First-principles data

GW (G0W0@r2SCAN) gives tantala (Ta<sub>2</sub>O<sub>5</sub>) in Pmmn a calculated smallest direct gap of 4.560 eV. When Ta2O5 (Amm2) is measured, the band gap is 4.0 eV (powder, diffuse reflectance).

PBE0 predicts that S1 Te1 Zn2 in P3m1 has a calculated smallest direct gap of 1.908 eV.

HSE06 hybrid DFT predicts that Pb5 S2 Se3 in I4/mmm (+3% isotropic strain within the (001) plane) has a calculated smallest direct gap of 0.934 eV, an energy relative to the unstrained cell of 19.79 meV/atom and a mean in-plane stress, positive in tension of 3.432 GPa.

EV93 predicts that rutile SnO2 in P42/mnm (+2.4% biaxial strain in the (110) plane) has a calculated smallest direct gap of 1.029 eV. Experimentally, unstrained SnO2 (P42/mnm) has a band gap of 3.6 eV (300 K, optical).

GGA-PBEsol predicts that LiAlS2 in P3m1 has a calculated smallest direct gap of 3.236 eV.

r2SCAN meta-GGA predicts that Ge2SiN4 in Fd-3m (+1% biaxial strain in the (111) plane) has a calculated smallest direct gap of 2.124 eV.

r2SCAN meta-GGA gives Cu2 Lu2 S1 Te3 in C2 (in the Cu<sub>2</sub>In<sub>2</sub>STe<sub>3</sub> lattice) a calculated smallest direct gap of 1.440 eV.

PBEsol+D3 predicts that LiCa2NSe in P4/mmm (on the lattice of LiCa2NTe) has a calculated smallest direct gap of 0.842 eV.

GGA-PBEsol predicts that Ca1 Li1 N1 in Pnma has a calculated smallest direct gap of 1.488 eV.

HSE06 hybrid DFT predicts that ScGaF6 in Fm-3m has a calculated smallest direct gap of 9.221 eV.

HSE06 hybrid DFT predicts that Lu1 Mg1 N1 O1 in Pmc2<sub>1</sub> (in the MgLaNO lattice) has a calculated smallest direct gap of 2.687 eV.

HSE06@PBE gives Al3 As1 P2 in I-4m2 (-0.5% isotropic strain within the (110) plane) a calculated smallest direct gap of 2.552 eV.